AlNaSe₂ [I4̄2d, #122] by PET-OMat-S (machine-learned potential) → volume per atom 27.2 A^3/atom; vs experimental value: AlNaSe2 (C2/c): volume 24.88 Å³/atom (diffraction)
Rb4SeTe [R-3m], (11-20) surface, 8.7 Å film by DFT (r2SCAN) → E_vac − E_CBM 1.66 eV
Sr2Au2PAs [P-6m2], (11-20) surface, 11.0 Å film by sX-LDA (remark: doubtful: it includes the strain energy of another functional's geometry) → surface formation energy 0.87 J/m2
gamma-nickel by EAM (force field) → Hill-averaged shear modulus G_H 85.31 GPa, polycrystalline Young's modulus (Hill) 221.1 GPa, C11 244.2 GPa, C12 148.8 GPa, C44 125.9 GPa, ν (Hill average) 0.296; vs experimental value: shear modulus 73 GPa, Young's modulus 210 GPa (fcc), C11 246.5 GPa (single crystal, 293 K, adiabatic), C12 150 GPa (rounded values), C44 118.5 GPa (single crystal, 298 K, demagnetised), Poisson's ratio 0.304 (A1 (fcc))
SrPd2Ga [P63/mmc] by SOGGA (remark: doubtful: it includes the strain energy of another functional's geometry) → ΔH_f -0.65 eV per atom
(110) Co₂GaV surface [Fm3̄m, #225], 4.0 Å thick film by PBEsol+DMFT → largest screened d-shell local moment in the paramagnetic phase 0.361 μB, maximum equal-time d-shell moment 1.914 μB, quasi-particle mass in units of the bare band mass 1.409
cesium nonachlorodibismuthate (Cs₃Bi₂Cl₉) [P321, #150], Sb on the Bi site (Sb(Bi)), 1-in-4 replacement by DFT (PBEsol) → a-axis lattice constant 7.632 angstrom, lattice constant c 9.349 angstrom, ⟨d_NN⟩ (dopant site, 6-fold coordination) 2.650 angstrom, per-atom volume change ΔV/V_0 -0.288 %
Ga₈SSe₄Te₃ [P1, #1], Bi on the Se site (Bi(Se)) (site 3 of 4), 1-in-8 replacement by r2SCAN+D3(BJ) → substitutional energy 2.15 eV